Computed values

According to DFT (PBEsol), ZrPd₂Mg in Fm3̄m has an average DOS within approximately ±0.2 eV of the Fermi level of 0.631 states/eV per atom. According to DFT (r2SCAN), NaCuGa2O4 in P-6m2 has an average DOS within approximately ±0.2 eV of the Fermi level of 0.161 states/eV per atom. At the DFT (r2SCAN) level, AgGa₂Zn₅ in I4/mmm (remark: doubtful) shows an average DOS within approximately ±0.2 eV of the Fermi level of 0.278 states/eV per atom. At the hybrid DFT (HSE06) level, AgCuSb in F4̄3m ((001)-plane biaxial strain: -1.5%) shows an average DOS within approximately ±0.2 eV of the Fermi level of 0.294 states/eV per atom, a ⟨v_F⟩ of 11.40 10⁵ m/s, a strain energy per atom of 1.615 meV per atom and an average in-plane stress (σ_xx + σ_yy)/2 (tensile > 0) of -1.045 GPa. Experiment gives Co4N (Pm-3m) an ordered moment of 1.75 μB (film, for Co, 17 K, polarised neutron reflectivity at 0.5 T). According to r2SCAN+SOC, γ′-tetracobalt nitride (-2% [111] uniaxial strain) has an average DOS within approximately ±0.2 eV of the Fermi level of 0.898 states/eV per atom, a maximum spin magnetic moment on a single atom of 2.081 Bohr magnetons and a magnitude of the largest atomic orbital magnetic moment of 0.084 Bohr magnetons. At the r2SCAN+rVV10 level, WVS3Se in P3m1 shows an average DOS within approximately ±0.2 eV of the Fermi level of 0.210 states/eV per atom, a spin polarisation near the Fermi level of -67.11 % and a maximum spin magnetic moment on a single atom of 0.943 Bohr magnetons. According to WC, Pd₂AuCu₃ in P4/mmm has an average DOS within approximately ±0.2 eV of the Fermi level of 0.273 states/eV per atom. According to r2SCAN+SOC, Pd₂AuSn₂ in P3̄m1 has an average DOS within approximately ±0.2 eV of the Fermi level of 0.291 states/eV per atom.